r2SCAN meta-GGA predicts that Hf₂Ni₂Au in No. 127 has a near-Fermi-level density of states (DOS, window half-width ≈ 0.2 eV) of 0.505 states/eV per atom.
HSE06 hybrid DFT gives Hf₅W₂ in No. 166 a computed bandgap of 0.00 eV.
DFT (PBEsol) predicts that AgF₂H in No. 166 (+2% biaxial strain in the (0001) plane) has a frequency of the lowest Γ-point optical mode (negative values denote imaginary frequencies) of 107.2 cm-1, a ⟨ε_∞⟩ of 2.454 and a long-wavelength index of refraction (isotropic average) of 1.567.
PET-OMat-S (machine-learned potential) predicts that MgY₂Ag in No. 123 has a frequency of the lowest Γ-point optical mode (negative values denote imaginary frequencies) of 84.89 cm-1.
DFT (PBEsol) predicts that ZrMnO4 in P21/c (at 6 GPa) has a hole effective mass (harmonic mean over directions) of 2.381 m_e and a maximum local spin moment of 2.587 μB.
r2SCAN meta-GGA predicts that WPt₇ in No. 225 has a near-Fermi-level density of states (DOS, window half-width ≈ 0.2 eV) of 1.203 states/eV per atom, a Hill shear modulus of 76.70 GPa, a Hill-averaged Young's modulus of 211.3 GPa, an elastic stiffness constant C11 of 360.6 GPa, an elastic stiffness constant C12 of 249.7 GPa and an elastic stiffness constant C44 of 95.32 GPa.
revPBE0 gives Ba₂Sc₂O₅ in No. 123 (at 6 GPa) a computed bandgap of 3.86 eV.
r2SCAN meta-GGA gives Ag₆Au₂In in No. 71 an enthalpy of formation of -0.07 eV per atom.
HSE06 hybrid DFT gives Ti₆TeS in No. 6 a computed bandgap of 0.00 eV.
SevenNet-l3i5 (machine-learned potential) predicts that Co₂Pd₃Ni₂ in No. 160 has a bulk elastic modulus of 191 GPa.
WC gives LaPt2Ge2 in P4/nmm (remark: doubtful: it includes the strain energy of another functional's geometry) an enthalpy of formation of -0.99 eV per atom.
BEEF-vdW gives SnBr₂ in No. 164 a bulk elastic modulus of 12 GPa.
PET-OMat-S (machine-learned potential) gives Ba₂LaNbO₆ in No. 12 (+3% shear strain between [010] and [100]) an energy relative to the unstrained structure of 1.485 meV atom⁻¹ and a shear stress σ_s of 1.024 GPa.
DFT-LDA predicts that Co₂Ag₃Al₃ in No. 123 (at 10 GPa) has a total magnetic moment per atom of 0.03 μ_B/atom.
r²SCAN0 predicts that KScS₂ in No. 5 (on the lattice of KAlS2) has a computed smallest direct gap of 4.173 eV.
HSE06 hybrid DFT gives Cs₄SrCaMg₂Bi₄ in No. 1 a computed bandgap of 1.14 eV.
DFT (PBEsol) predicts that CaTcF6 in R-3 (-3% biaxial strain in the (0001) plane, other dimensions held) has a computed bandgap of 0.00 eV.
PET-OMat-S (machine-learned potential) gives Rb₂LaReN₄ in No. 82 (remark: doubtful: it relaxed to a cell whose proportions differ from the given one's by over 8%) an enthalpy of formation of -0.65 eV per atom.
As measured, BNH2 (P43212) at ambient pressure has a volume of 10.14 Å³/atom (diffraction). HSE06+D3(BJ) gives BNH2 in P43212 (at 0.5 GPa) a mean atomic volume of 9.0 Å3/atom.
r2SCAN meta-GGA predicts that La₂FeHgO₆ in No. 148 (R-3 order with 57% unlike pairs) (remark: doubtful: the cells may be in different spin or electronic states, so their differences needn't come from the stated change) has a total magnetic moment per atom of 0.25 μ_B/atom.
DFT (PBEsol) gives Cr₂CuN in No. 59 a mass density of 7.610 g/cm³, an average nearest-neighbor distance of 2.041 angstrom, a cell parameter a of 2.653 angstrom, a lattice constant b of 3.811 angstrom, a lattice parameter c of 7.837 angstrom and an average distance from the Cu site to its 12 nearest neighbors of 2.615 angstrom.
HSE12 gives Mn₂CoGe in No. 123 (+3% biaxial strain in the (001) plane) (remark: doubtful: it relaxed to a cell whose proportions differ from the given one's by over 8%) a computed bandgap of 0.00 eV.
In experiments on PbCO3 (cerussite, Pnma) at ambient pressure, the density is 6.55 g/cm³. r²SCAN+rVV10 gives PbCO₃ in No. 59 (at 8 GPa) a cell parameter a of 4.810 angstrom, a lattice constant b of 5.158 angstrom, a lattice parameter c of 4.436 angstrom, a mass density of 8.064 g/cm³, an average nearest-neighbor distance of 1.550 angstrom and a shortest C–X distance (X in the first shell) of 1.283 angstrom.
Measurements on WTe2 (Pmn21) at ambient pressure find a density of 9.43 g/cm³. r²SCAN+rVV10 gives 2H-WTe2 in P63/mmc (at 2 GPa) a cell parameter a of 3.514 angstrom, a lattice parameter c of 13.83 angstrom, a mass density of 9.854 g/cm³, an average nearest-neighbor distance of 2.716 angstrom, a shortest W–X distance (X in the first shell) of 2.716 angstrom and a longest W–neighbour distance in the first coordination sphere of 2.716 angstrom.
DFT-LDA gives MoCo₅Al₂ in No. 166 (remark: doubtful: the run may have ended in a false, metastable or unconverged electronic or spin state) a near-Fermi-level density of states (DOS, window half-width ≈ 0.2 eV) of 1.861 states/eV per atom, a spin polarization near the Fermi level of 10.46 % and a maximum local spin moment of 0.740 μB.
HSE06 hybrid DFT gives Li₂BaCrO₄ in No. 121 an elastic stiffness constant C44 of 25.14 GPa, a maximum local spin moment of 1.651 μB, a ν_VRH of 0.331, a longitudinal acoustic velocity (polycrystalline average) of 5.383 km/s, a v_t (polycrystal) of 2.708 km/s and a θ_D from elastic constants of 385.0 K.
HLE17 gives MnPd₈ in No. 139 (-1.5% biaxial strain in the (110) plane) a near-Fermi-level density of states (DOS, window half-width ≈ 0.2 eV) of 0.897 states/eV per atom, a spin polarization near the Fermi level of -36.40 % and a maximum local spin moment of 4.360 μB.
TASK predicts that CrN in No. 139 (-1% uniaxial strain along [100]) has a total magnetic moment per atom of 0.00 μ_B/atom.
PET-MAD-S 1.6 (machine-learned potential) predicts that U₄B₃C₅ in No. 25 (+2.4% uniaxial strain along [100]) has a mean atomic volume of 11.5 Å3/atom.
DFT-LDA gives Zr₃Fe₂Cu in No. 123 (remark: doubtful: it includes the strain energy of another functional's geometry) an enthalpy of formation of -0.22 eV per atom.
r2SCAN meta-GGA gives NbTaAl in No. 194 a mass density of 9.755 g/cm³, an average nearest-neighbor distance of 2.701 angstrom, a cell parameter a of 4.656 angstrom, a lattice parameter c of 5.456 angstrom and an average distance from the Nb site to its 11 nearest neighbors of 2.873 angstrom.
TPSS predicts that Ca₄BiSe₂Cl in No. 139 (remark: doubtful) has a hole effective mass (harmonic mean over directions) of 0.393 m_e.